Boltzmann equation in r2SCAN+rVV10 predicts that AgInSnSe4 (I-4) has a wave-like tunneling fraction of the lattice thermal conductivity at 300 K from the Boltzmann transport equation with r2SCAN of 3.42 %, a ratio of largest to smallest principal lattice thermal conductivity at 300 K from the phonon Boltzmann equation at the r²SCAN level of 1.36, a r2SCAN BTE phonon thermal conductivity κph in the direction of poorest heat conduction at 300 K of 1.59 W/m·K, a ⟨Γ/ω⟩ (phonon BTE, r2SCAN, 300 K) of 2.19 %, a r2SCAN BTE lattice thermal conductivity at 300 K, averaged over x, y and z of 1.78 W/m·K and an average lattice thermal conductivity at 300 K for a grain size of 20 nm (r2SCAN+rVV10) of 0.644 W/m·K. In experiments on AgInSnSe4 (alloy, I-42d), the thermal conductivity is 0.47 W/(m K) (295 K). Boltzmann equation in r2SCAN+rVV10 gives O9Te4 (R-3) a wave-like tunneling fraction of the lattice thermal conductivity at 300 K from the Boltzmann transport equation with r2SCAN of 12.00 %, a ratio of largest to smallest principal lattice thermal conductivity at 300 K from the phonon Boltzmann equation at the r²SCAN level of 2.87, a r2SCAN BTE phonon thermal conductivity κph in the direction of poorest heat conduction at 300 K of 1.28 W/m·K, a ⟨Γ/ω⟩ (phonon BTE, r2SCAN, 300 K) of 1.90 % and a r²SCAN+rVV10 κl,avg at T = 300 K of 2.87 W/m·K. Boltzmann equation in r2SCAN gives HfN2Zn (P3m1) a wave-like tunneling fraction of the lattice thermal conductivity at 300 K from the Boltzmann transport equation with r2SCAN of 2.00 %, a ratio of largest to smallest principal lattice thermal conductivity at 300 K from the phonon Boltzmann equation at the r²SCAN level of 1.35, a r2SCAN BTE phonon thermal conductivity κph in the direction of poorest heat conduction at 300 K of 7.00 W/m·K, a ⟨Γ/ω⟩ (phonon BTE, r2SCAN, 300 K) of 3.30 % and a directionally averaged lattice contribution to the thermal conductivity at 300 K (DFT, r2SCAN) of 8.64 W/m·K. Boltzmann equation in r2SCAN+rVV10 gives HfSe4Te (P2/m) a wave-like tunneling fraction of the lattice thermal conductivity at 300 K from the Boltzmann transport equation with r2SCAN of 3.41 %, a ratio of largest to smallest principal lattice thermal conductivity at 300 K from the phonon Boltzmann equation at the r²SCAN level of 4.39, a r2SCAN BTE phonon thermal conductivity κph in the direction of poorest heat conduction at 300 K of 1.36 W/m·K, a ⟨Γ/ω⟩ (phonon BTE, r2SCAN, 300 K) of 3.77 % and a r²SCAN+rVV10 κl,avg at T = 300 K of 4.39 W/m·K. Boltzmann equation in r2SCAN gives ZnBe3Te4 (R3m) a wave-like tunneling fraction of the lattice thermal conductivity at 300 K from the Boltzmann transport equation with r2SCAN of 0.51 %, a ratio of largest to smallest principal lattice thermal conductivity at 300 K from the phonon Boltzmann equation at the r²SCAN level of 1.70, a r2SCAN BTE phonon thermal conductivity κph in the direction of poorest heat conduction at 300 K of 16.30 W/m·K, a ⟨Γ/ω⟩ (phonon BTE, r2SCAN, 300 K) of 0.51 % and a directionally averaged lattice contribution to the thermal conductivity at 300 K (DFT, r2SCAN) of 23.9 W/m·K. Boltzmann equation in r2SCAN+rVV10 predicts that CaCdSe4Zn2 (I-42m) has a wave-like tunneling fraction of the lattice thermal conductivity at 300 K from the Boltzmann transport equation with r2SCAN of 5.69 %, a ratio of largest to smallest principal lattice thermal conductivity at 300 K from the phonon Boltzmann equation at the r²SCAN level of 1.49, a r2SCAN BTE phonon thermal conductivity κph in the direction of poorest heat conduction at 300 K of 1.90 W/m·K, a ⟨Γ/ω⟩ (phonon BTE, r2SCAN, 300 K) of 2.01 % and a r²SCAN+rVV10 κl,avg at T = 300 K of 2.53 W/m·K. Boltzmann equation in r2SCAN gives wurtzite InP a wave-like tunneling fraction of the lattice thermal conductivity at 300 K from the Boltzmann transport equation with r2SCAN of 0.05 %, a ratio of largest to smallest principal lattice thermal conductivity at 300 K from the phonon Boltzmann equation at the r²SCAN level of 1.02, a r2SCAN BTE phonon thermal conductivity κph in the direction of poorest heat conduction at 300 K of 62.48 W/m·K, a ⟨Γ/ω⟩ (phonon BTE, r2SCAN, 300 K) of 0.25 %, a r2SCAN BTE lattice thermal conductivity at 300 K, averaged over x, y and z of 62.87 W/m·K and a direction-averaged κL (r2SCAN, 300 K, 20 nm grains) of 5.06 W/m·K. In the lab, InP (phase not stated) shows a thermal conductivity of 0.68 W/(cm K) (substrate, typical value). Boltzmann equation in r2SCAN predicts that zinc-blende AlN has a wave-like tunneling fraction of the lattice thermal conductivity at 300 K from the Boltzmann transport equation with r2SCAN of 1.00 %, a ratio of largest to smallest principal lattice thermal conductivity at 300 K from the phonon Boltzmann equation at the r²SCAN level of 1.00, a r2SCAN BTE phonon thermal conductivity κph in the direction of poorest heat conduction at 300 K of 312.83 W/m·K, a ⟨Γ/ω⟩ (phonon BTE, r2SCAN, 300 K) of 0.20 % and a directionally averaged lattice contribution to the thermal conductivity at 300 K (DFT, r2SCAN) of 313.0 W/m·K. In the lab, AlN (wurtzite, P63mc) shows a thermal conductivity of 2.85 W/(cm K) (300 K, highest measured value). Boltzmann equation in r2SCAN gives NiP4Si3 (I-42m) a wave-like tunneling fraction of the lattice thermal conductivity at 300 K from the Boltzmann transport equation with r2SCAN of 0.26 %, a ratio of largest to smallest principal lattice thermal conductivity at 300 K from the phonon Boltzmann equation at the r²SCAN level of 1.16, a r2SCAN BTE phonon thermal conductivity κph in the direction of poorest heat conduction at 300 K of 41.93 W/m·K, a ⟨Γ/ω⟩ (phonon BTE, r2SCAN, 300 K) of 0.40 % and a directionally averaged lattice contribution to the thermal conductivity at 300 K (DFT, r2SCAN) of 46.4 W/m·K. In the lab, NiP4Si3 (I-42m) shows a thermal conductivity of 10 W/(m K) (polycrystal, 300 K, PPMS thermal transport option). Boltzmann equation in r2SCAN gives Gd2GeO5 (P21/c) a wave-like tunneling fraction of the lattice thermal conductivity at 300 K from the Boltzmann transport equation with r2SCAN of 22.00 % and a ⟨Γ/ω⟩ (phonon BTE, r2SCAN, 300 K) of 2.90 %. Boltzmann equation in r2SCAN+rVV10 predicts that 1T-GeS2 (P-3m1) has a wave-like tunneling fraction of the lattice thermal conductivity at 300 K from the Boltzmann transport equation with r2SCAN of 1.34 %, a ratio of largest to smallest principal lattice thermal conductivity at 300 K from the phonon Boltzmann equation at the r²SCAN level of 5.77, a r2SCAN BTE phonon thermal conductivity κph in the direction of poorest heat conduction at 300 K of 2.10 W/m·K, a ⟨Γ/ω⟩ (phonon BTE, r2SCAN, 300 K) of 2.43 % and a r²SCAN+rVV10 κl,avg at T = 300 K of 8.78 W/m·K. Boltzmann equation in r2SCAN gives ordered Ge0.5Si0.5S2 (I-4) a wave-like tunneling fraction of the lattice thermal conductivity at 300 K from the Boltzmann transport equation with r2SCAN of 0.54 %, a ratio of largest to smallest principal lattice thermal conductivity at 300 K from the phonon Boltzmann equation at the r²SCAN level of 1.34, a r2SCAN BTE phonon thermal conductivity κph in the direction of poorest heat conduction at 300 K of 8.28 W/m·K, a ⟨Γ/ω⟩ (phonon BTE, r2SCAN, 300 K) of 0.69 % and a r2SCAN BTE lattice thermal conductivity at 300 K, averaged over x, y and z of 9.21 W/m·K. Boltzmann equation in r2SCAN gives B20 GeRu a wave-like tunneling fraction of the lattice thermal conductivity at 300 K from the Boltzmann transport equation with r2SCAN of 2.00 %, a ratio of largest to smallest principal lattice thermal conductivity at 300 K from the phonon Boltzmann equation at the r²SCAN level of 1.00, a r2SCAN BTE phonon thermal conductivity κph in the direction of poorest heat conduction at 300 K of 8.95 W/m·K, a r2SCAN average phonon linewidth-to-frequency ratio at 300 K of 0.7 % and a directionally averaged lattice contribution to the thermal conductivity at 300 K (DFT, r2SCAN) of 8.95 W/m·K. Boltzmann equation in r2SCAN predicts that BiMoO4 (Cmcm) has a wave-like tunneling fraction of the lattice thermal conductivity at 300 K from the Boltzmann transport equation with r2SCAN of 13.19 % and a ⟨Γ/ω⟩ (phonon BTE, r2SCAN, 300 K) of 3.31 %. Boltzmann equation in r2SCAN+rVV10 predicts that stannite-type CdCu2GeTe4 has a wave-like tunneling fraction of the lattice thermal conductivity at 300 K from the Boltzmann transport equation with r2SCAN of 1.64 %, a ratio of largest to smallest principal lattice thermal conductivity at 300 K from the phonon Boltzmann equation at the r²SCAN level of 1.28, a r2SCAN BTE phonon thermal conductivity κph in the direction of poorest heat conduction at 300 K of 4.33 W/m·K, a mean relative phonon linewidth at 300 K (dispersion-corrected r2SCAN) of 1.7 % and a r2SCAN BTE lattice thermal conductivity at 300 K, averaged over x, y and z of 5.14 W/m·K. Boltzmann equation in r2SCAN predicts that GeO8Zr3 (I-42m) has a wave-like tunneling fraction of the lattice thermal conductivity at 300 K from the Boltzmann transport equation with r2SCAN of 11.00 %, a ratio of largest to smallest principal lattice thermal conductivity at 300 K from the phonon Boltzmann equation at the r²SCAN level of 1.27, a minimum over directions of the r2SCAN lattice thermal conductivity (LTC) at 300 K of 3.80 W/m·K, a ⟨Γ/ω⟩ (phonon BTE, r2SCAN, 300 K) of 2.30 % and a r2SCAN BTE lattice thermal conductivity at 300 K, averaged over x, y and z of 4.52 W/m·K. Boltzmann equation in r2SCAN gives N3NaSi2 (Cmc21) a wave-like tunneling fraction of the lattice thermal conductivity at 300 K from the Boltzmann transport equation with r2SCAN of 0.98 %, a ratio of largest to smallest principal lattice thermal conductivity at 300 K from the phonon Boltzmann equation at the r²SCAN level of 1.24, a r2SCAN BTE phonon thermal conductivity κph in the direction of poorest heat conduction at 300 K of 34.16 W/m·K, a ⟨Γ/ω⟩ (phonon BTE, r2SCAN, 300 K) of 0.60 % and a directionally averaged lattice contribution to the thermal conductivity at 300 K (DFT, r2SCAN) of 38.8 W/m·K. Boltzmann equation in r2SCAN predicts that Zn3BeSe4 (R3m) has a wave-like tunneling fraction of the lattice thermal conductivity at 300 K from the Boltzmann transport equation with r2SCAN of 1.46 %, a ratio of largest to smallest principal lattice thermal conductivity at 300 K from the phonon Boltzmann equation at the r²SCAN level of 1.15, a r2SCAN BTE phonon thermal conductivity κph in the direction of poorest heat conduction at 300 K of 14.12 W/m·K, a ⟨Γ/ω⟩ (phonon BTE, r2SCAN, 300 K) of 1.18 % and a directionally averaged lattice contribution to the thermal conductivity at 300 K (DFT, r2SCAN) of 15.5 W/m·K. Boltzmann equation in r2SCAN gives AlCOSc (R-3m) a wave-like tunneling fraction of the lattice thermal conductivity at 300 K from the Boltzmann transport equation with r2SCAN of 2.00 %, a ratio of largest to smallest principal lattice thermal conductivity at 300 K from the phonon Boltzmann equation at the r²SCAN level of 1.02, a r2SCAN BTE phonon thermal conductivity κph in the direction of poorest heat conduction at 300 K of 17.19 W/m·K, a ⟨Γ/ω⟩ (phonon BTE, r2SCAN, 300 K) of 1.70 % and a directionally averaged lattice contribution to the thermal conductivity at 300 K (DFT, r2SCAN) of 17.45 W/m·K. Boltzmann equation in r2SCAN predicts that CaP (P-62m) has a wave-like tunneling fraction of the lattice thermal conductivity at 300 K from the Boltzmann transport equation with r2SCAN of 4.00 %, a ratio of largest to smallest principal lattice thermal conductivity at 300 K from the phonon Boltzmann equation at the r²SCAN level of 1.07, a r2SCAN BTE phonon thermal conductivity κph in the direction of poorest heat conduction at 300 K of 8.36 W/m·K, a ⟨Γ/ω⟩ (phonon BTE, r2SCAN, 300 K) of 1.10 %, a r2SCAN BTE lattice thermal conductivity at 300 K, averaged over x, y and z of 8.56 W/m·K and a direction-averaged κL (r2SCAN, 300 K, 50 nm grains) of 5.1 W/m·K. Boltzmann equation in r2SCAN+rVV10 predicts that BaMg2Sb2 (P-3m1) has a wave-like tunneling fraction of the lattice thermal conductivity at 300 K from the Boltzmann transport equation with r2SCAN of 0.69 %, a ratio of largest to smallest principal lattice thermal conductivity at 300 K from the phonon Boltzmann equation at the r²SCAN level of 1.10, a r2SCAN BTE phonon thermal conductivity κph in the direction of poorest heat conduction at 300 K of 6.99 W/m·K, a ⟨Γ/ω⟩ (phonon BTE, r2SCAN, 300 K) of 0.79 % and a r2SCAN BTE lattice thermal conductivity at 300 K, averaged over x, y and z of 7.44 W/m·K. Boltzmann equation in r2SCAN+rVV10 gives Ba2BiInSe5 (Cmc21) a wave-like tunneling fraction of the lattice thermal conductivity at 300 K from the Boltzmann transport equation with r2SCAN of 11.07 %, a ratio of largest to smallest principal lattice thermal conductivity at 300 K from the phonon Boltzmann equation at the r²SCAN level of 2.97, a r2SCAN BTE phonon thermal conductivity κph in the direction of poorest heat conduction at 300 K of 0.72 W/m·K, a ⟨Γ/ω⟩ (phonon BTE, r2SCAN, 300 K) of 2.22 %, a r2SCAN BTE lattice thermal conductivity at 300 K, averaged over x, y and z of 1.24 W/m·K and an average lattice thermal conductivity at 300 K for a grain size of 20 nm (r2SCAN+rVV10) of 0.697 W/m·K. Boltzmann equation in r2SCAN gives ordered Mg0.75Zn0.25Se (P-43m) a wave-like tunneling fraction of the lattice thermal conductivity at 300 K from the Boltzmann transport equation with r2SCAN of 1.01 %, a ratio of largest to smallest principal lattice thermal conductivity at 300 K from the phonon Boltzmann equation at the r²SCAN level of 1.00, a r2SCAN BTE phonon thermal conductivity κph in the direction of poorest heat conduction at 300 K of 16.15 W/m·K, a ⟨Γ/ω⟩ (phonon BTE, r2SCAN, 300 K) of 0.75 %, a r2SCAN BTE lattice thermal conductivity at 300 K, averaged over x, y and z of 16.15 W/m·K and a direction-averaged κL (r2SCAN, 300 K, 20 nm grains) of 3.66 W/m·K. Boltzmann equation in r2SCAN predicts that KS4SiY (P21) has a wave-like tunneling fraction of the lattice thermal conductivity at 300 K from the Boltzmann transport equation with r2SCAN of 12.99 %, a ratio of largest to smallest principal lattice thermal conductivity at 300 K from the phonon Boltzmann equation at the r²SCAN level of 2.83, a minimum over directions of the r2SCAN lattice thermal conductivity (LTC) at 300 K of 0.534 W/m·K, a ⟨Γ/ω⟩ (phonon BTE, r2SCAN, 300 K) of 2.82 % and a r2SCAN BTE lattice thermal conductivity at 300 K, averaged over x, y and z of 1.16 W/m·K.